C5H4O3N2S2 (P-1): theory against experiment

Volume
- calculated, r2SCAN+D3(BJ)-ATM: 10.89 Å³/atom
- calculated, HSE06+D3: 11.15 Å³/atom
- calculated, r2SCAN+rVV10: 10.65 Å³/atom
- calculated, PET-MAD-S 1.6+D3(BJ) (machine-learned potential): 10.87 Å³/atom
- calculated, HSE06+D3(BJ): 10.99 Å³/atom
- calculated, r2SCAN+D3(BJ): 10.78 Å³/atom
- calculated, SevenNet-0+D3(BJ) (machine-learned potential): 10.89 Å³/atom
- calculated, rVV10: 10.89 Å³/atom
- calculated, PET-OMAD-S+D3(BJ) (machine-learned potential): 10.35 Å³/atom
- measured: 11.38 Å³/atom (293 K, diffraction)